formula, space group, case, experimental value, theory, result
B2FeW2, P4/mbm, "C incorporated on the B sublattice, 1 of 12 replaced", -, PET-OMat-S (machine-learned potential), substitutional energy 2.0 eV
Au2Mn, Pnma, -, "Au2Mn (I4/mmm): ordered moment = 3.6 μB (powder, for Mn, 0 K, neutron diffraction)", r²SCAN, density of states N(E) averaged over approximately EF ± 0.4 eV 0.397 states/eV per atom; largest atomic spin magnetic moment 4.166 μB